formula & symmetry & case & theory & remark & result & experiment \\
\hline
ordered PtGe0.25Si0.75 & #11 & - & DFT-PBE & - & formation energy from the elements -0.60 eV atom⁻¹ & - \\
PbBaN2C2S2Cl2 & #6 & - & DFT-PBEsol & - & electron effective mass m* 0.80 m₀ & - \\
VZrTe8 & #89 & -0.5% strain applied along the [110] axis & DFT-PBEsol & - & average lateral strain 0.107 % & - \\
HgCu2Zr & #225 & - & DFT-PBEsol & - & formation energy from the elements -0.22 eV atom⁻¹ & - \\
MoSSe & P63mc & - & PBE+D3(BJ) & - & density 6.217 g/cm³; average nearest-neighbor distance 2.444 Å; lattice constant a 3.212 Å; c 12.38 Å; average nearest-neighbor distance at the 6-coordinate Mo site 2.464 Å & - \\
SnZrCa2O6 & #123 & - & DFT-PBE & doubtful & orientationally averaged effective hole mass (harmonic average) 1.387 m₀ & - \\
calcium hafnium sulfide & #156 & - & DFT-PBEsol & - & electron effective mass m* 0.84 m₀ & - \\
AuOsYLu & #216 & - & DFT-PBE & without LO-TO splitting & highest Γ-point phonon frequency 178 cm⁻¹ & - \\
Cd2SeTe & P-4m2 & +3% biaxial strain in the (001) plane & DFT-PBEsol & - & softest optical mode frequency at q = 0 (negative if unstable) 40.89 cm⁻¹ & - \\
CsCl-type ruthenium aluminide & - & +2.4% strain applied along the [110] axis & DFT-r2SCAN & - & electronic DOS in a window of about ±0.2 eV centered on the Fermi energy 0.751 states/eV per atom; average Fermi velocity 5.768 10⁵ m/s; total energy per atom referenced to zero strain 7.116 meV per atom; σ (uniaxial, tension positive) 7.144 GPa & - \\
ordered BaZr0.5Ti0.5O3 & #123 & - & DFT-HSE06 & - & calculated E_g 3.66 eV & BaZr0.5Ti0.5O3 (alloy, Pm-3m): band gap = 3.3 eV (diffuse reflectance) \\
Hg3AsSe4I & - & two-dimensional crystal & DFT (LDA) & doubtful & IP 5.78 eV & - \\
CoLi4F7 & #216 & - & DFT-r2SCAN & - & magnetic moment per atom 0.33 Bohr magnetons per atom & - \\
Ta2Zr & #69 & - & DFT-PBE & - & softest optical mode frequency at q = 0 (negative if unstable) 58.55 cm⁻¹ & - \\
AlB2N3 & #36 & external pressure of 12 GPa & DFT-r2SCAN & - & calculated minimum direct band gap 5.218 eV & - \\
Al2GaIn3Sb6 & #115 & biaxially strained by -1% in the (001) plane & DFT-PBEsol & - & volume 31.4 A^3/atom & - \\
SrBaNI & #160 & - & GLLB-SC & - & electron effective mass m* 0.53 m₀ & - \\
WZn6O8 & #225 & - & DFT (LDA) & - & volume 10.4 A^3/atom & - \\
PdPtCo & #156 & - & WC & - & electronic DOS in a window of about ±0.2 eV centered on the Fermi energy 1.043 states/eV per atom; average Fermi velocity 3.869 10⁵ m/s; spin polarisation in the vicinity of the Fermi level -63.16 %; largest atomic spin magnetic moment 1.993 μB & - \\
NaRbS & #129 & - & DFT-PBEsol & - & lattice constant a 4.649 Å; c 7.548 Å; density 2.860 g/cm³; average nearest-neighbor distance 2.978 Å & a = 4.711, c = 7.56 Å (anti-PbFCl) \\
ordered Mg0.25Cd0.25Zn0.5O & #156 & biaxially strained by +1.5% in the (11-20) plane & SevenNet-l3i5 (machine-learned potential) & - & volume 13.6 A^3/atom & - \\
WSeTe & P-6m2 & -0.75% biaxial strain in the (0001) plane & PBE+D3(BJ) & - & lattice constant a 3.359 Å; c 13.32 Å; density 9.960 g/cm³; average nearest-neighbor distance 2.627 Å; minimum first-shell distance around Se 2.550 Å; longest center-to-vertex distance in the Se coordination polyhedron 2.550 Å & - \\
zirconium ditelluride & #205 & - & PBE+D3(BJ) & - & density 6.519 g/cm³; average nearest-neighbor distance 2.903 Å; lattice constant a 7.067 Å; shortest distance between zirconium and a neighbouring atom 2.903 Å & ZrTe2 (P-3m1): density = 6.38 g/cm³ \\
CdI2-type MgI2 & P-3m1 & +1.12% shear strain between [1-100] and [11-20] & GW (G0W0 from LDA) & - & calculated E_g 5.07 eV & - \\
CoZrTa2O8 & P2 & - & PBE+U & - & lattice constant a 4.816 Å; unit-cell edge length b 5.790 Å; c 5.159 Å; lattice angle β of the conventional cell 91.20 ° & - \\
In2Cr3 & #166 & - & PET-OMat-S (machine-learned potential) & - & softest optical mode frequency at q = 0 (negative if unstable) 77.87 cm⁻¹ & - \\
V3Pb & Pm-3n & on the lattice of V3Ge & DFT (LDA) & - & calculated E_g 0.00 eV & unstrained V3Pb (A15, Pm-3n): band gap = 0 eV (a metal, no gap) \\
HfW2Mo3N6 & P-3m1 & +1.5% biaxial strain in the (11-20) plane & DFT-PBEsol & - & volume 10.3 A^3/atom & - \\
wurtzite GaN & P63mc & - & PBE+D3(BJ) & - & volume 11.9 A^3/atom & volume = 11.52 Å³/atom (diffraction) \\
Sn2Cu3Co3 & #25 & -2.25% strain applied along the [010] axis & DFT-PBEsol & - & lattice constant a 4.269 Å; unit-cell edge length b 5.215 Å; c 4.610 Å; density 9.786 g/cm³; average nearest-neighbor distance 2.551 Å; minimum first-shell distance around Co 2.522 Å & - \\
LiSbS2 & #15 & - & DFT-PBEsol & - & minimum first-shell distance around Li 2.669 Å; longest center-to-vertex distance in the Li coordination polyhedron 2.730 Å & - \\
CuCo & #187 & +0.8% strain applied along the [11-20] axis & DFT-PBE & - & magnetic moment per atom 0.79 Bohr magnetons per atom & - \\